Calculated properties

Task: estimate the HSE06+D3 result for O2BrF [Cc] (remark: doubtful: two programs disagree under rev-vdW-DF2).
Answer: hole effective mass (harmonic mean over directions) 1.854 m₀

Q: What does SCAN+rVV10 give for TiS3 [P21/m] (strained +1.5% in shear between [010] and [001]) (remark: doubtful)?
A: The hole effective mass (harmonic mean over directions) is 0.681 m₀.
As measured, unstrained TiS3 (P21/m) has a hole mass of 0.37 m_e (along a, nano-ARPES).